First-principles data

Compound; Space group; System; Theory; Energy of formation [eV/atom]; lab value
BiPbO2I; C2/m, monoclinic; -; r2SCAN; -1.2; -
TaTlF6; P312, trigonal; -; r2SCAN; -3.2; -
YKGeS4; P21, monoclinic; -; r2SCAN+rVV10; -1.5; -
CdHf3; Pm-3n, cubic; -; r2SCAN; 0.0; -
Na2SrTa2O7; I4/mmm; -; r2SCANh; -3.0; -
MnNbH7; C2/c, monoclinic; -; r2SCAN; 0.0; -
PbCl2-type BaBrCl; Pnma, orthorhombic; -; HSE06; -2.6; -
Hg2Na3; P42/mnm, tetragonal; -; PBE; -0.2; formation enthalpy = -94.4 kJ/mol, or -0.196 eV/atom
ZrSe; P63/mmc; -; r2SCAN; -1.4; -
NiKCl3; Imma, orthorhombic; -; r2SCAN+U; -1.5; -
FeF4; Cmmm, orthorhombic; -; r2SCAN; -2.1; -
Cu3FeCl6; R-3; -; r2SCAN+rVV10; -0.8; -
MnCa3N3; Cmcm, orthorhombic; -; r2SCAN; -1.0; -
GeAs4Te7; P-3m1, trigonal; -; optB86b-vdW; 0.0; -
TiPtSr2O6; I4/m, tetragonal; -; HSE06; -2.4; -
Mg(ClO3)2·2H2O; P21/c, monoclinic; -; r2SCAN+rVV10; -0.9; -
MnF3; C2/m; -; r2SCANh; -2.8; MnF3 (C2/c): formation enthalpy = -1071 kJ/mol (298.15 K)
La4Ni3O8; I4/mmm; -; r2SCAN+rVV10; -2.8; -
Pb2(OH)Cl3·4H2O; P1, triclinic; NM calculation; r2SCAN+rVV10; -1.2; -
LaPO4; I-42m, tetragonal; -; r2SCAN; -3.2; LaPO4 (P21/c): formation enthalpy = -3.445 eV/atom (powder, 298 K, oxide melt solution calorimetry)
Nb4ThC5; R-3m, rhombohedral; -; r2SCAN; -0.5; -
SrAg2GeSe4; I222, orthorhombic; -; r2SCAN; -0.8; -
BiLu2O4I; P4/nmm, tetragonal; -; PBE; -2.4; -
TcVI6; P42/m, tetragonal; -; r2SCAN+rVV10; -0.5; -